First-principles data

PET-MAD-S 1.6+D3(BJ) (machine-learned potential) run on MgZn3S4 (P3m1), on the lattice of CdZn3S4 finished: elastic constant C44 = 23.73 GPa
PBE+D3(BJ) run on HgGaSeTe (P-6m2) finished: density = 6.403 g/cm³, mean distance to the nearest neighbour = 2.584 Å, lattice constant a = 4.288 Å, lattice constant c = 15.53 Å, mean distance from the Hg site to its 4 nearest neighbours = 2.702 Å
PBE run on VNb2TaC4 (R3m), +1% uniaxial strain along [0001] finished: volume = 10.8 Å³ per atom
PBE run on Nb2HfSi6 (C222) (remark: doubtful: it includes the strain energy of another functional's geometry) finished: energy of formation = -0.54 eV per atom
PBE run on S (elemental sulfur) (P3_121) finished: lowest optical phonon at the zone centre (negative if imaginary) = 57.18 cm⁻¹
optB88-vdW run on YGaN2 (R-3m) finished: lowest optical phonon at the zone centre (negative if imaginary) = 91.35 cm⁻¹
PBEsol run on ScInN2 (R-3m), +0.5% biaxial strain in the (0001) plane finished: energy relative to the unstrained cell = 0.807 meV/atom, mean in-plane stress, positive in tension = 2.134 GPa
SevenNet-l3i5 (machine-learned potential) run on HfZrGe2O8 (C222) finished: lowest optical phonon at the zone centre (negative if imaginary) = 75.56 cm⁻¹
PBEsol run on Cd3HgTe2Se2 (Pm) finished: volume = 31.4 Å³ per atom
PBEsol run on CaCu5-type lanthanum pentanickel, +3% equibiaxial strain in (11-20), other strain components zero finished: calculated band gap = 0.00 eV [experimental value: unstrained LaNi5 (Haucke compound, P6/mmm): band gap 0 eV (a metal, no gap)]
PET-OMAD-S (machine-learned potential) run on Ga4Sn3Ge (I-42m) finished: volume = 21.5 Å³ per atom
LAK run on LaOs4As12 (Im-3) (remark: doubtful: it includes the strain energy of another functional's geometry) finished: energy of formation = -0.38 eV per atom
r2SCAN run on In4GaAsSb4 (R-3m), under 2 GPa pressure finished: change in volume = -3.060 %
PET-MAD-S 1.6 (machine-learned potential) run on GeSi5C6 (P3m1), at 2 GPa finished: volume = 10.5 Å³ per atom
PBEsol run on Sr2TiSnO6 (P4/mmm), on the lattice of Ba2TiSnO6 finished: calculated smallest direct gap = 2.142 eV
SCAN run on NaNbO3 (sodium metaniobate) (R3m) finished: calculated band gap = 2.71 eV [experimental value: NaNbO3 (Pbcm): band gap 3.4 eV (approximate typical value)]
PBE run on rock-salt europous oxide, uniaxial [111] strain of +0.5% finished: net moment = 3.47 μB per atom [experimental value: unstrained EuO (rock salt, Fm-3m): saturation moment per atom 3.5 μB (low-temperature limit)]
MACE-MPA-0 (machine-learned potential) run on In2ScAlO6 (P-6m2) finished: volume = 12.3 Å³ per atom
LDA run on ordered Sn0.5Si0.5O2 (I4_1md) finished: bulk modulus = 235 GPa
PBE+D3(BJ) run on CdI2-type stannic selenide finished: elastic constant C33 = 31.14 GPa, elastic constant C44 = 10.85 GPa, Poisson's ratio (Hill average) = 0.260
SevenNet-l3i5+D3(BJ) (machine-learned potential) run on Sr2ScTaO6 (P4/mmm) finished: shear modulus (Hill average) = 88.28 GPa, Young's modulus (Hill average) = 222.8 GPa, elastic constant C11 = 334.1 GPa, elastic constant C12 = 79.93 GPa, elastic constant C13 = 72.59 GPa, elastic constant C33 = 290.6 GPa
PW91 run on LaScO3 (lanthanum scandium oxide) (R-3c) (remark: doubtful) finished: mean electron mass = 1.19 electron masses
LDA run on NaCrSe2 (R-3m), +4.5% shear strain between [0001] and [1-100] finished: largest spin moment on one atom = 3.137 μB, energy relative to the unstrained cell = 4.111 meV/atom, shear stress = 1.530 GPa [experimental value: unstrained NaCrSe2 (R-3m): ordered moment 2.36 μB (for Cr, powder neutron diffraction)]
PBEsol run on As (arsenic), ultrathin sheet, +3% in-plane uniaxial strain perpendicular to the shortest lattice vector, other dimensions fixed finished: mean electron mass = 0.05 electron masses
PBEsol run on Fe2SSe (P-6m2) (remark: without LO-TO splitting) finished: top optical phonon = 328 cm⁻¹
r2SCAN run on Mg (Fm-3m) finished: volume = 22.6 Å³ per atom [experimental value: Mg (P63/mmc): volume 23.24 Å³/atom (diffraction)]
PBEsol run on YAl2GaO6 (R3) (remark: doubtful) finished: hole mass (harmonic mean over directions) = 2.453 m_e
LDA run on BiCl3 (bismuth(III) chloride), ultrathin sheet, uniaxial ΔL/L0 = +0.8% along the in-plane direction orthogonal to a shortest lattice vector finished: electron affinity = 4.52 eV
PBEsol run on SnO2 (tin(IV) oxide) (P4_2/nmc) (remark: doubtful: two programs disagree under PBEsol; without LO-TO splitting) finished: top optical phonon = 703 cm⁻¹ [experimental value: SnO2 (P42/mnm): highest zone-centre phonon 781 cm⁻¹ (Raman)]
r2SCAN run on YSc2InN4 (P2/m) finished: volume = 12.6 Å³ per atom
PBEsol run on BiSbS3, ultrathin sheet finished: lattice constant a = 3.894 Å, lattice constant b = 9.199 Å, mean distance to the nearest neighbour = 2.579 Å, height between the outermost atoms = 6.135 Å
r2SCAN run on ordered Zr0.75Ti0.25N (Pm-3m) finished: Poisson's ratio (Hill average) = 0.244, longitudinal speed of sound in a polycrystal = 8.465 km/s, transverse speed of sound in a polycrystal = 4.924 km/s, elastic Debye temperature = 719.6 K